Within PBE, Mg<sub>3</sub>N<sub>2</sub>O<sub>8</sub> (P2<sub>1</sub>/c) (ε_[001] = +1%, uniaxial) is found to have an average volume per atom of 11.0 Å^3/atom.
PbMgS<sub>2</sub> (R-3m) was studied in r2SCAN (remark: doubtful: it includes the strain energy of another functional's geometry), where its ΔE<sub>f</sub> equals -1.11 eV per atom.
GeSi7 (Cmm2) (at 3 GPa) was studied in Tersoff (force field), where its softest optical mode frequency at q = 0 (negative if unstable) equals 127.7 cm-1.
V<sub>3</sub>Mn (Cmmm) was studied in PBE+rVV10L, where its density of states within about 0.2 eV of the Fermi energy equals 0.967 states/eV per atom.
rhombohedral potassium hexafluoroarsenate(V) (ε_[11-20] = +3%, uniaxial) was studied in GW (G₀W₀@PBE), where its calculated band gap E<sub>g</sub> equals 9.75 eV.
Within PBE, V<sub>2</sub>NbN<sub>3</sub> (P-6m2) is found to have a crystal density of 6.923 g cm⁻³, a mean nearest-neighbor separation of 2.113 Å, a cell length a of 2.830 Å, a c of 8.189 Å and a mean bond length between the V site and its 6 nearest neighbours of 2.097 Å.
Al<sub>3</sub>N<sub>2</sub>Sb (P3m1) was studied in RPBE (remark: doubtful), where its density of states within about 0.2 eV of the Fermi energy equals 0.168 states/eV per atom.
MnMo3P4 (P-6m2) (at 7.5 GPa) was studied in revPBE, where its magnetic moment per atom equals 0.00 μ_B/atom.
lead zirconate titanate 50/50 (Pb<sub>2</sub>ZrTiO<sub>6</sub>) (Amm2) (ε_[100] = -2%, uniaxial) was studied in vdW-DF-C09, where its electron effective mass equals 0.31 m_e.
Within r2SCAN, HfZrO4 (P-4m2) (+3% biaxial strain in the (100) plane) is found to have an average volume per atom of 11.6 Å^3/atom.
Within r2SCAN, a 2D slab of Re<sub>2</sub>S<sub>3</sub>Se (remark: doubtful: it includes the strain energy of another functional's geometry) is found to have a ΔE<sub>f</sub> of -0.36 eV per atom.
Within LDA, Cu2O (Pn-3m) is found to have a calculated lowest direct bandgap of 0.738 eV. When Cu2O (Pn-3m) is measured, the band gap is 2.17 eV (cuprite).
Within LDA, SnCdSi2O6 (C2/c) (remark: doubtful: it includes the strain energy of another functional's geometry) is found to have a ΔE<sub>f</sub> of -2.36 eV per atom.
VCo<sub>3</sub>N (Pm-3m) was studied in LAK, where its magnetic moment per atom equals 1.25 μ_B/atom.
VGe<sub>2</sub>Sb (R3m) ((0001) plane strained biaxially by +1.6%, remaining dimensions unchanged) was studied in PBEsol, where its mean nearest-neighbor separation equals 2.589 Å, its minimum first-shell coordination distance d<sub>min</sub> of Ge equals 2.539 Å and its longest Ge bond length in the first coordination shell equals 3.071 Å.
RuCoAl<sub>2</sub> (P4/mmm) (+4.5% shear deformation between [110] and [001]) was studied in r2SCAN, where its mean nearest-neighbor separation equals 2.452 Å, its minimum first-shell coordination distance d<sub>min</sub> of Co equals 2.436 Å and its longest Co bond length in the first coordination shell equals 2.558 Å.
Within PBE, ZrNbN<sub>2</sub> (R-3m) (remark: doubtful: it includes the strain energy of another functional's geometry) is found to have a relative energy vs. P4/mmm ordering of -24.30 meV/atom.
Within GFN1-xTB (tight binding), ZrTi<sub>3</sub>N<sub>4</sub> (Cmmm) (biaxially strained by -1.6% in the (001) plane) is found to have an elastic strain energy of 6.353 meV/atom and a mean in-plane stress (negative in compression) of -7.250 GPa.
Within PET-OMat-S (machine-learned potential), Zn<sub>4</sub>S<sub>2</sub>SeTe (P3m1) (ε_[0001] = +4.5%, uniaxial) is found to have an elastic strain energy of 13.66 meV/atom and a uniaxial tensile stress (negative in compression) of 4.159 GPa.
YSi2NbO8 (I-4) was studied in PBE (remark: doubtful), where its electron effective mass equals 4.91 m_e.
Within WC, Mg<sub>3</sub>ZnO<sub>4</sub> (R-3m) (remark: doubtful: it includes the strain energy of another functional's geometry) is found to have a structural energy difference relative to the P4/mmm form of 2.52 meV/atom.
c-sodium tetrathioantimonate (ε_[111] = -1%, uniaxial) was studied in WC, where its calculated lowest direct bandgap equals 1.809 eV.
Within SCAN, nickel (Ni) (ε_[001] = -0.8%, uniaxial) is found to have a magnetic moment per atom of 0.74 μ_B/atom. When unstrained Ni (fcc, Fm-3m) is measured, the saturation moment per atom is 0.604 μB.
Within PBE, LiAg<sub>2</sub> (P-62m) (ε_[1-100] = -1.2%, uniaxial) is found to have an elastic strain energy of 0.592 meV/atom and a uniaxial tensile stress (negative in compression) of -0.755 GPa.
TaWMo2N4 (Pmm2) was studied in PBE, where its ΔE<sub>f</sub> equals -0.46 eV per atom.
Co<sub>2</sub>Ag<sub>2</sub>Al<sub>3</sub> (Cm) (ε_[001] = -2%, uniaxial) was studied in PBE, where its cell length a equals 11.50 Å, its b lattice parameter equals 2.860 Å, its c equals 6.674 Å, its crystal density equals 6.738 g cm⁻³, its mean nearest-neighbor separation equals 2.476 Å and its minimum first-shell coordination distance d<sub>min</sub> of Ag equals 2.604 Å.
Within PBEsol, Na<sub>4</sub>Mg<sub>2</sub>SeS<sub>3</sub> (Fmm2) is found to have a calculated band gap E<sub>g</sub> of 2.56 eV.
tritin tetranitride (Sn<sub>3</sub>N<sub>4</sub>) (I-43d) was studied in PET-MAD-S 1.6 (machine-learned potential), where its average volume per atom equals 15.0 Å^3/atom.
4H-germanium (P6<sub>3</sub>/mmc) was studied in GFN1-xTB (tight binding), where its average volume per atom equals 24.4 Å^3/atom. Experimentally, Ge (Fd-3m) has a volume of 22.63 Å³/atom (diffraction).
Within PBE, MnPBr (Pca21) (spins alternating (001) planes) is found to have an average volume per atom of 17.7 Å^3/atom.
Cd<sub>2</sub>Zn<sub>3</sub>Se<sub>4</sub>Te (Imm2) (biaxially strained by -3% in the (001) plane) was studied in revPBE, where its calculated band gap E<sub>g</sub> equals 0.37 eV.
Within WC, LiZnF<sub>3</sub> (Cmcm) is found to have a calculated band gap E<sub>g</sub> of 4.29 eV.